{"compound": "Pb₃BaSe₄", "space_group": "#221", "method": "LDA", "bulk modulus B_0 [GPa]": 54}
{"compound": "YLuV2O8", "space_group": "I-4m2", "method": "GGA-PBEsol", "bulk modulus B_0 [GPa]": 143}
{"compound": "zinc-blende AlP", "space_group": "#216", "method": "GGA-PBEsol", "bulk modulus B_0 [GPa]": 87, "experimental value": "bulk modulus 95 GPa"}
{"compound": "Cu₂AgNi", "space_group": "#139", "method": "r²SCAN", "bulk modulus B_0 [GPa]": 157}
{"compound": "Nb4Al2CN", "space_group": "P-3m1", "method": "r²SCAN", "bulk modulus B_0 [GPa]": 197}
{"compound": "Zr₂VN₃", "space_group": "#164", "method": "GGA-PBEsol", "remark": "doubtful", "bulk modulus B_0 [GPa]": 281}
{"compound": "HgSrO₂", "space_group": "#166", "method": "GGA-PBEsol", "bulk modulus B_0 [GPa]": 62}
{"compound": "Ru₂TaTi", "space_group": "#123", "method": "SevenNet-l3i5 (machine-learned potential)", "bulk modulus B_0 [GPa]": 258}
{"compound": "α-CsCl", "method": "AM05", "bulk modulus B_0 [GPa]": 17, "experimental value": "bulk modulus 18 GPa (cubic, polycrystal, 293 K)"}
{"compound": "HfV₃CN₃", "space_group": "#99", "method": "GGA-PBEsol", "bulk modulus B_0 [GPa]": 286}
{"compound": "GaInN₂", "space_group": "#115", "system": "under uniaxial strain of -2.4% in the [001] direction", "method": "GGA-PBEsol", "bulk modulus B_0 [GPa]": 163}
{"compound": "GaB₂N₂P", "space_group": "#119", "system": "+3.6% (001) biaxial strain", "method": "GGA-PBEsol", "bulk modulus B_0 [GPa]": 177}
{"compound": "MoTiC", "space_group": "#119", "method": "r²SCAN", "bulk modulus B_0 [GPa]": 205}
{"compound": "CaSiF₆", "space_group": "#225", "method": "vdW-DF-C09", "bulk modulus B_0 [GPa]": 69}
{"compound": "AlBP₂", "space_group": "#160", "system": "under uniaxial strain of +1.6% in the [0001] direction", "method": "GGA-PBEsol", "bulk modulus B_0 [GPa]": 103}
{"compound": "SiC", "space_group": "#156", "system": "+0.75% (0001) biaxial strain", "method": "GGA-PBEsol", "bulk modulus B_0 [GPa]": 196, "experimental value": "unstrained SiC (β (cubic), F-43m): bulk modulus 210 GPa"}
{"compound": "NiPtRu₂", "space_group": "#187", "method": "GGA-PBEsol", "bulk modulus B_0 [GPa]": 301}
{"compound": "In₄P₃As", "space_group": "#121", "method": "GFN1-xTB (tight binding)", "bulk modulus B_0 [GPa]": 64}
{"compound": "Mg₃As₂", "space_group": "#12", "method": "GGA-PBEsol", "bulk modulus B_0 [GPa]": 57}
{"compound": "GeSiC2", "space_group": "R3m", "system": "+0.8% biaxial strain in the (0001) plane", "method": "GGA-PBEsol", "bulk modulus B_0 [GPa]": 171}
{"compound": "AlCaSiH", "space_group": "#156", "method": "GGA-PBEsol", "bulk modulus B_0 [GPa]": 56}
{"compound": "HgCdS₂", "space_group": "#156", "method": "GGA-PBEsol", "bulk modulus B_0 [GPa]": 61}
{"compound": "iron pyrite (FeS₂)", "method": "PET-OMAD-S (machine-learned potential)", "bulk modulus B_0 [GPa]": 168, "experimental value": "bulk modulus 147.4 GPa (pyrite)"}
{"compound": "YCu", "space_group": "Pm-3m", "method": "GGA-PBEsol", "bulk modulus B_0 [GPa]": 78, "experimental value": "bulk modulus 70.1 GPa (single crystal, from measured single-crystal elastic constants)"}
{"compound": "CdZnS2", "space_group": "P-4m2", "method": "GGA-PBEsol", "bulk modulus B_0 [GPa]": 69}
{"compound": "Ge", "system": "under 6 GPa", "method": "PET-OMAD-S (machine-learned potential)", "bulk modulus B_0 [GPa]": 92, "experimental value": "Ge (diamond, Fd-3m) at ambient pressure: bulk modulus 76 GPa"}
{"compound": "WRuSi", "space_group": "F-43m", "method": "r²SCAN", "bulk modulus B_0 [GPa]": 241}
{"compound": "orthorhombic SiS₂", "system": "under uniaxial strain of +3.6% in the [100] direction", "method": "PBE+D3(BJ)", "bulk modulus B_0 [GPa]": 17}
{"compound": "rutile GeO₂", "system": "under 4 GPa", "method": "PET-OMAD-S (machine-learned potential)", "bulk modulus B_0 [GPa]": 246, "experimental value": "GeO2 (rutile, P42/mnm) at ambient pressure: bulk modulus 265 GPa"}
{"compound": "bcc Na", "method": "AM05", "bulk modulus B_0 [GPa]": 7, "experimental value": "bulk modulus 7 GPa"}
{"compound": "Zn₃Li", "space_group": "#194", "method": "GGA-PBE", "bulk modulus B_0 [GPa]": 57}
{"compound": "Al₃Sc", "space_group": "#221", "system": "lattice fixed to that of RhAl₃", "method": "GGA-PBEsol", "bulk modulus B_0 [GPa]": 174, "experimental value": "unstrained Al3Sc (L12 ordered cubic, Pm-3m): bulk modulus 91.5 GPa (298 K)"}